K2(HF)4(HF2)F (P21/c): calculated and measured properties

### Volume
| source | value | notes |
|---|---|---|
| r²SCAN | 11.84 Å³/atom | calculated |
| experiment | 12.23 Å³/atom | diffraction |